We ran r2SCAN on NiFe (P-6m2) and found that its net magnetic moment μ is 1.69 Bohr magnetons per atom. In the lab, NiFe (alloy, Fm-3m) shows a saturation moment per atom of 1.64 μB (magnetic induction).
When a two-dimensional (2D) nanosheet of W2MoS5Se is calculated with PBE, the formation energy is -0.80 eV/atom.
When MnFeAl2 (P4/mmm, tetragonal) is calculated with PBE, the DOS near E_F (about ±0.2 eV) is 0.771 states/eV per atom, the mean Fermi velocity ⟨v_F⟩ is 2.706 10⁵ m/s, the spin polarisation near the Fermi level is -60.48 % and the maximum atom-resolved spin moment is 2.246 Bohr magnetons.
We ran HSE06@PBE on HfZr2S6 (P-3m1, trigonal) ([1-100]–[11-20] shear strain: +1.5%) and found that its calculated E_g is 1.83 eV.
We ran GFN1-xTB (tight binding) on SnSi3Ge4 (P-43m, cubic) (+2% (001) biaxial strain, out-of-plane dimension fixed) and found that its lowest zone-centre optic mode frequency (negative when imaginary) is 60.25 cm^-1.
We ran PBE on Co3Cu2 (P3m1, trigonal) (+2% (0001) biaxial strain, out-of-plane dimension fixed) and found that its net magnetic moment μ is 0.97 Bohr magnetons per atom.
We ran SevenNet-0 (machine-learned potential) on Ge5STe4 (I4/mmm) (at 1.5 GPa) and found that its volume per atom is 25.3 A^3/atom.
When MgCdZnO3 (Cm) (+3% biaxial strain in the (001) plane, other dimensions held) is calculated with PBE, the nearest-neighbor distance averaged over all atoms is 2.067 angstrom, the minimum distance from Zn to its nearest neighbors is 2.016 angstrom and the longest Zn bond length in the first coordination shell is 2.094 angstrom.
We ran PBEsol on Ba2HfZrO6 (P4/mmm, tetragonal) ((110) in-plane biaxial strain of -2.4%) and found that its cell parameter a is 4.150 angstrom, its unit-cell parameter c is 8.130 angstrom, its density ρ is 7.602 g/cm³, its nearest-neighbor distance averaged over all atoms is 2.215 angstrom, its minimum distance from Ba to its nearest neighbors is 2.874 angstrom and its longest Ba bond length in the first coordination shell is 2.994 angstrom.
We ran PBE on GaBPSb (R3m, rhombohedral) and found that its calculated smallest direct gap is 1.074 eV.
We ran SevenNet-0 (machine-learned potential) on KCuIn (F-43m) and found that its elastic stiffness constant C11 is 24.85 GPa, its elastic stiffness constant C12 is -1.82 GPa and its elastic stiffness constant C44 is -18.28 GPa.
We ran PBE on hexagonal WO3 (P6/mmm) and found that its energy difference ΔE with respect to the P1 phase is -4.44 meV atom⁻¹.